First-principles data

PET-OMat-S (machine-learned potential) predicts that Rb2MnBr2Cl2 (space group Cmm2) (superlattice, 2/2 stacking) (remark: not the ground state) has a bulk modulus of 16 GPa. PBEsol predicts that Cu2Zn2Ge (space group P-3m1) has a bulk modulus of 110 GPa. rigid-ion Morse (force field) gives BaLiCuO2 (space group Imma) (superlattice, 1/1 stacking) (remark: doubtful: it relaxed to a cell whose proportions differ from the given one's by over 8%) a bulk modulus of 51 GPa. PET-OMat-S (machine-learned potential) gives FeCo2Ni2Pt (space group Amm2) (superlattice, 1/1 stacking) a bulk modulus of 178 GPa. SevenNet-l3i5 (machine-learned potential) predicts that CdNiSn2N4 (space group I-4) (1 + 1 superlattice) has a bulk modulus of 129 GPa. PET-OMat-S (machine-learned potential) predicts that Zr6Si2BC (space group Amm2) (superlattice, 2/2 stacking) has a bulk modulus of 137 GPa. r2SCAN gives ordered Ta0.5Nb0.5B2 (space group P6/mmm) (superlattice, 2/2 stacking) a bulk modulus of 306 GPa. MACE-MPA-0 (machine-learned potential) gives Ti4Ir (space group I4/m) a bulk modulus of 161 GPa. PBEsol gives TaTiSi4 (space group F222) (superlattice, 1/1 stacking) a bulk modulus of 174 GPa. PET-OMAD-S (machine-learned potential) gives Cu2AlInBr8 (space group C2) (superlattice, 1/1 stacking) a bulk modulus of 7 GPa. PET-MAD-S 1.6 (machine-learned potential) gives IrGe (space group P6_3/mmc) a bulk modulus of 193 GPa. SevenNet-l3i5+D3(BJ) (machine-learned potential) gives Lu2TaNbO8 (space group C2) (superlattice, 1/1 stacking) a bulk modulus of 161 GPa. r2SCAN predicts that MgP2 (space group I4_122) has a bulk modulus of 50 GPa. PBEsol predicts that Ir2In3 (space group P-3m1) has a bulk modulus of 151 GPa. PET-MAD-S 1.6 (machine-learned potential) gives CuAu-type copper indium disulfide a bulk modulus of 71 GPa. Measurements on CuInS2 (I-42d) find a bulk modulus of 75 GPa. EAM (force field) gives TiTaCo (space group Fmmm) a bulk modulus of 148 GPa. r2SCAN predicts that BaSr2Mg (space group P4mm) has a bulk modulus of 14 GPa. PBEsol gives NbMoAs2 (space group Pc) (superlattice, 2/2 stacking) a bulk modulus of 189 GPa. MACE-MPA-0 (machine-learned potential) predicts that AgCuAuI4 (space group I-4) has a bulk modulus of 12 GPa. PET-OMat-S (machine-learned potential) gives Ca2La2Zn2Al (space group R-3m) (superlattice, 2/2 stacking) a bulk modulus of 30 GPa. LDA predicts that ZrTiAl6 (space group I4mm) (1 + 1 superlattice) has a bulk modulus of 114 GPa. PBEsol predicts that CaPbCu4O6 (space group Pmm2) (1 + 1 superlattice) has a bulk modulus of 70 GPa. PET-OMat-S (machine-learned potential) predicts that Co2NiPdSi4 (space group P1) (superlattice, 1/1 stacking) has a bulk modulus of 191 GPa. SevenNet-0 (machine-learned potential) gives Y8ON (space group P-1) (superlattice, 2/2 stacking) a bulk modulus of 41 GPa.